Crystal & Space group & Case & Functional & Remark & Result & experiment \\
\hline
ilmenite-type MnGeO3 & R-3 & at 5 GPa & r2SCAN & - & hole mass (harmonic mean over directions) 2.565 m_e; largest spin moment on one atom 4.495 μB & MnGeO3 (R-3) at ambient pressure: ordered moment 4.6 μB (for Mn, 4.2 K, time-of-flight neutron powder diffraction) \\
InGa$_{3}$Se$_{3}$S & P3m1, no. 156 & +2% (0001) biaxial strain & optB88-vdW & doubtful: the gap is so narrow that the bands may be inverted & hole mass (harmonic mean over directions) 0.160 m_e & - \\